ordered Sn0.5Ge0.5Se (Pmc21, orthorhombic), in the SnGeS2 lattice; rev-vdW-DF2; mean distance to the nearest neighbour: 2.598 Å; mean distance from the Se site to its 3 nearest neighbours: 2.674 Å
ordered W0.5Mo0.5N (Pmm2, orthorhombic), uniaxially strained by -0.75% along [010]; DFT-PBEsol; density of states within about 0.2 eV of the Fermi level: 0.511 states/eV per atom; mean Fermi velocity: 5.424 10⁵ m/s; energy relative to the unstrained cell: 1.036 meV/atom; uniaxial stress, positive in tension: -4.535 GPa
ZnGaS2Cl (P2/m, monoclinic), at 3 gigapascals; DFT-HSE06; calculated smallest direct gap: 2.045 eV
ordered Si0.5Ge0.5 (P63/mmc, hexagonal); DFT-PBEsol (remark: doubtful); density of states within about 0.2 eV of the Fermi level: 0.344 states/eV per atom
NaInTe2 (I4/mcm, tetragonal), at 1 gigapascals; SevenNet-0 (machine-learned potential); volume: 31.0 Å³/atom; vs measured: NaInTe2 (I4/mcm) at ambient pressure: volume 31.53 Å³/atom (diffraction)
WMoS2Te2, ultrathin sheet, biaxially strained in plane by +1.2%; rev-vdW-DF2; ionization energy: 5.17 eV
SrNbO3 (Pm-3m, cubic), at 20 gigapascals; PET-OMat-S (machine-learned potential); volume: 12.4 Å³/atom; vs measured: SrNbO3 (Pnma) at ambient pressure: volume 13.07 Å³/atom (diffraction)
AgCu5Sn2 (Pmm2, orthorhombic), (001) biaxial strain, ε = -0.8%; DFT-r2SCAN; volume: 14.8 Å³/atom
NbCoCu (Imma), +1.2% uniaxial strain along [001]; PET-OMat-S (machine-learned potential); volume: 13.4 Å³/atom
ordered CdS0.5Se0.5 (Pmc21, orthorhombic); Stillinger-Weber (force field); volume: 26.2 Å³/atom
Hf8Al4CN3 (P-3m1, trigonal); DFT-PBEsol; formation energy: -1.08 eV/atom
Ge2SbGaSe5 (P3m1); rev-vdW-DF2; density: 5.732 g/cm³; mean distance to the nearest neighbour: 2.736 Å; lattice constant a: 3.936 Å; lattice constant c: 15.79 Å; mean distance from the Se site to its first shell of neighbours: 2.800 Å
LiAuTe (Fddd, orthorhombic); DFT-PBE; transverse speed of sound in a polycrystal: 0.808 km/s; elastic Debye temperature: 90.87 K
InAlB2N4 (Pm), +3% biaxial strain in the (010) plane; PET-OMat-S (machine-learned potential); energy relative to the unstrained cell: 23.39 meV/atom; mean in-plane stress, positive in tension: 11.20 GPa
Mn3Ge (Pm-3m, cubic); RPBE; net magnetic moment: 1.56 μB/atom; vs measured: Mn3Ge (D0_22, I4/mmm): saturation moment per atom 0.23 μB (298 K, composition Mn3.4Ge)
InGaAl2O6 (R3, rhombohedral), uniaxially strained by -1.6% along [0001]; DFT-PBE; mean transverse strain: 0.331 %
NiO (Fm-3m), -3% biaxial strain in the (110) plane; MACE-MPA-0 (machine-learned potential); volume: 9.2 Å³/atom; vs measured: unstrained NiO (Fm-3m): volume 9.12 Å³/atom (diffraction)
β-NaS (P63/mmc), +3% biaxial strain in the (0001) plane; DFT-PBE; mean electron effective mass: 0.63 m_e
MgCdCoO3 (P3m1, trigonal); MACE-MPA-0 (machine-learned potential); shear modulus (Hill average): 26.99 GPa; Young's modulus (Hill average): 74.61 GPa; elastic constant C11: 144.8 GPa; elastic constant C12: 82.31 GPa; elastic constant C13: 84.24 GPa; elastic constant C33: 161.5 GPa
pre-perovskite PbTiO3 (I4/m), +1.5% biaxial strain in the (001) plane; PET-OMat-S (machine-learned potential); volume: 15.7 Å³/atom; vs measured: unstrained PbTiO3 (I4/m): volume 14.65 Å³/atom (293 K, diffraction)
HfWO5 (Pmn21, orthorhombic), (010) biaxial strain, ε = +1%; HSE06@PBE; calculated band gap: 2.39 eV
Nb3Mo3Co7 (R3m, rhombohedral), uniaxially strained by -1% along [0001]; DFT (LDA); calculated band gap: 0.00 eV
CuGe3Te4 (Cmmm, orthorhombic), uniaxially strained by +1.6% along [001]; DFT-r2SCAN; density of states within about 0.2 eV of the Fermi level: 0.412 states/eV per atom
ordered Hf0.25Ti0.75O2 (C2/m, monoclinic), uniaxially strained by -3% along [010]; DFT-PBEsol; lattice constant a: 9.359 Å; lattice constant b: 5.847 Å; lattice constant c: 4.703 Å; density: 5.808 g/cm³; mean distance to the nearest neighbour: 1.938 Å; shortest distance from Hf to its first shell of neighbours: 2.036 Å